First-principles data

formula, symmetry, case, method, atomic volume [A^3/atom], expt.
BaPI, Cc, +2.4% biaxial strain in the (010) plane, PW91, 38, -
MnCoNi6, No. 123, -1% uniaxial strain along [110], GGA-PBEsol, 11, -
ordered Ba0.5Ca0.5NbO3, No. 123, -, GGA-PBEsol, 13, -
CuGaCd, No. 47, -, LDA, 17, -
wurtzite InAs, P63mc, +1% uniaxial strain along [1-100], GFN1-xTB (tight binding), 28, unstrained InAs (F-43m): volume = 27.79 Å³/atom (diffraction)
Si4GeC3, No. 8, -1.5% uniaxial strain along [010], MACE-MPA-0 (machine-learned potential), 13, -
corundum-type dirhodium trioxide, -, -, GGA-PBEsol, 11, -
ordered Zr0.5Ti0.5N, No. 166, +0.8% biaxial strain in the (0001) plane, GGA-PBEsol, 11, -